Computed values

BaY2CoO5 [Pnma] | r²SCAN+U | atomic volume 13.8 A^3/atom [observed: volume 13.78 Å³/atom (diffraction)]
Ca2ScGaO5 [Ima2] | r2SCAN | atomic volume 13.0 A^3/atom